Benchmark for BaCu(CO3)F2 (Pbcm)

Volume: calculated: r2SCAN 12.47 Å³/atom; r²SCAN+U+rVV10 12.21 Å³/atom | expt.: 12.48 Å³/atom (diffraction)